DFT results

monoclinic LuScTa<sub>2</sub>O<sub>8</sub> (P2, No. 3), uniaxial [001] strain of -3% by DFT-PBEsol → mean atomic volume 11.8 Å³ per atom
YLuSi2O7 (C2/m) by DFT-PBEsol → mean atomic volume 12.8 Å³ per atom
D022 VAl3 (I4/mmm), +1.2% biaxial strain in the (001) plane by r2SCAN+rVV10 → mean atomic volume 14.6 Å³ per atom
tetragonal Pb<sub>3</sub>HgSnS<sub>5</sub> (I4mm, No. 107), under 2 GPa by vdW-DF-cx → mean atomic volume 24.3 Å³ per atom
Lu2Ga2P2SbAs (Pmm2) by SevenNet-0 (machine-learned potential) → mean atomic volume 27.8 Å³ per atom
M'-YTaO<sub>4</sub> by BLYP → mean atomic volume 13.0 Å³ per atom; vs expt.: volume 12.22 Å³/atom (diffraction)
trigonal ZrWN<sub>2</sub> (P3m1, No. 156) by SevenNet-0 (machine-learned potential) → mean atomic volume 11.0 Å³ per atom
orthorhombic InGaAlN<sub>3</sub> (Imm2, No. 44) by MACE-MPA-0 (machine-learned potential) → mean atomic volume 12.6 Å³ per atom
monoclinic SnSi<sub>2</sub>O<sub>6</sub> (C2, No. 5), ε<sub>biax</sub> = -1.5% in the (001) plane by DFT-PBEsol → mean atomic volume 13.8 Å³ per atom
rhombohedral In<sub>4</sub>AlP<sub>3</sub>Sb<sub>2</sub> (R3m, No. 160) by DFT-PBEsol → mean atomic volume 27.8 Å³ per atom
rhombohedral In<sub>6</sub>WO<sub>12</sub> (R-3, No. 148), uniaxial [1-100] strain of -1% by SevenNet-l3i5+D3(BJ) (machine-learned potential) → mean atomic volume 12.6 Å³ per atom; vs expt.: unstrained In6WO12 (R-3): volume 12.19 Å³/atom (diffraction)
orthorhombic TaNb<sub>2</sub>AsO<sub>10</sub> (Amm2, No. 38) by DFT-r2SCAN → mean atomic volume 15.9 Å³ per atom